| Crystal | Symmetry | System | expt. | Method | Volume per atom [Å³ per atom] |
|---|---|---|---|---|---|
| TaMoVCrC2 | P4mm, #99 | -2% uniaxial strain along [110] | - | PET-OMat-S (machine-learned potential) | 11.4 |
| Sc2GeTe | P63/mmc | - | - | PBEsol | 22.5 |
| SrRhGa | P4/nmm, #129 | -1.5% biaxial strain in the (001) plane | - | OFR2 | 23.1 |
| HfTaNbAu | F-43m, #216 | - | - | rSCAN | 18.3 |
| L12-ordered Fe3Pt | - | -1.2% biaxial strain in the (110) plane | unstrained Fe3Pt (Pm-3m): volume 12.97 Å³/atom (diffraction) | TM | 12.6 |
| AgGeNO | Pmc21, #26 | - | - | mBEEF | 15.0 |
| Al3NPAs | P3m1, #156 | +0.5% biaxial strain in the (11-20) plane | - | TM | 17.5 |
| AgLiHgSiS4 | I-4 | - | - | PBEsol+D3(BJ) | 20.4 |